{"compound": "cubic silver selenide", "space_group": "Fm3̄m", "method": "DFT-r2SCAN", "cell volume per atom [Å³/atom]": 21.8, "experimental value": "Ag2Se (P212121): volume = 19.86 Å³/atom (290 K, diffraction)"}
{"compound": "rhombohedral VAlO₃", "space_group": "R3̄", "method": "DFT-PBE", "remark": "doubtful: it includes the strain energy of another functional's geometry", "relative energy E_rel (reference: R32 structure) [meV per atom]": -9.18}
{"compound": "orthorhombic WMoO₆", "space_group": "Amm2", "method": "rVV10", "ΔEf [eV atom⁻¹]": -2.17}
{"compound": "orthorhombic Ni₂GeSi", "space_group": "Pmc2₁", "system": "-2.4% uniaxial strain along [100]", "method": "DFT-PBEsol", "unit-cell edge length a [angstrom]": 3.338, "cell parameter along the b axis [angstrom]": 5.677, "lattice parameter c [angstrom]": 5.252, "crystallographic density Dx [g/cm³]": 7.279, "mean NN distance [angstrom]": 2.291, "shortest bond length from Si to its first coordination sphere [angstrom]": 2.267}